Calculated properties

## (10-11)-oriented TaLi6RbO6 surface (space group R-3m, no. 166)
r²SCAN+rVV10 results
surface energy: 0.78 J/m²

## Ga8Ir3Tb3 (space group Immm, no. 71)
r2SCAN results
density: 10.65 g/cm³
energy above competing phases: 59 meV/atom
states at Fermi level: 0.44 per eV per atom

## (001)-oriented Al4FePu surface (space group Pmma, no. 51)
r2SCAN results
work function: 3.20 eV

## (0001)-oriented Zn16PdPr2 surface (space group R3m, no. 160)
r2SCAN results
surface energy: 1.15 J/m²

## YbSi2 (space group P6/mmm, no. 191)
r2SCAN results
density: 6.95 g/cm³
energy above competing phases: 28 meV/atom
cohesive energy: 4.32 eV/atom
expt.: density 7.54 g/cm³ (hexagonal)

## CoSbS (space group P213)
r²SCANh results
calculated least direct gap: 1.60 eV
density: 7.16 g/cm³
energy above competing phases: 168 meV/atom
expt.: density 7.08 g/cm³ (ullmannite type, high-pressure modification, 298 K, X-ray density); CoSbS (Pbca): optical gap 0.62 eV (roughly, below 200 K, by extrapolating the optical absorption edge, on a single crystal)

## BiAuBa2 (space group Fm-3m, no. 225)
r²SCAN+rVV10 results
bulk modulus: 35 GPa

## Sr3SiO5 (space group P4/ncc, no. 130)
r2SCAN results
magnetic moment: 0.00 μB per atom

## (100)-oriented SbAsSe3 surface (space group Pnma, no. 62), slab: large
the study of adsorption in HSE06 (starting from r²SCAN+rVV10's structures) results
adsorption energy of CO by HSE06: -0.01 eV

## In2Mg2Sr (space group I4/mmm, no. 139)
r²SCAN+rVV10 results
elongation of the equilibrium shape: 1.04
flatness of the equilibrium shape: 1
share of the equilibrium shape on its main form of face: 42 %
mean surface energy of the equilibrium shape: 0.86 J/m²
formation energy of a 5 nm particle: -0.190 eV per atom
sphericity of the equilibrium shape: 0.96

## (210)-oriented NiTiGe surface (space group Pnma, no. 62), spin-unpolarized
r2SCAN results
work function: 4.58 eV

## Hf15CdSi16 (space group Cm)
r2SCAN results
shear modulus: 87 GPa
Young's modulus: 218 GPa

## GaPdMg4 (space group I422, no. 97)
r2SCAN results
bulk modulus: 64 GPa

## GaRhY2 (space group P21/m, no. 11)
r²SCAN+rVV10 results
elongation of the equilibrium shape: 1.09
flatness of the equilibrium shape: 1.06
share of the equilibrium shape on its main form of face: 20 %
mean surface energy of the equilibrium shape: 1.312 J/m²
formation energy of a 5 nm particle: -0.536 eV per atom
sphericity of the equilibrium shape: 0.94

## Y3BiS6 (space group P21/m)
r2SCAN results
volume: 22.4 Å³ per atom

## Zn2Si2Sb3P (space group C2)
HSE06 results
calculated band gap: 1.28 eV

## cavoite (V3CaO7)
r²SCAN+U results
formation energy: -2.72 eV per atom

## Hf3Te2 (space group I4/mmm), (001) surface
optB86b-vdW results
work function: 4.19 eV

## khibinskite (ZrK2Si2O7)
r2SCAN results
volume: 14.1 Å³ per atom
expt.: volume 14.20 Å³/atom (diffraction)

## (001)-oriented Ti7Al16AuO40 surface (space group Fmm2, no. 42)
r2SCAN results
surface energy: 1.27 J/m²

## α-AgGaO2 (space group R-3m)
r²SCAN+U results
density: 7.27 g/cm³

## Sc5Sb4Se (space group I4/m, no. 87)
r²SCAN+rVV10 results
volume: 24.1 Å³ per atom

## (221)-oriented L12 Pt3Mg surface
PBEsol results
work function: 4.73 eV

## (210)-oriented SnRh15Y16 surface (space group Fm-3m, no. 225)
r2SCAN results
surface energy: 1.40 J/m²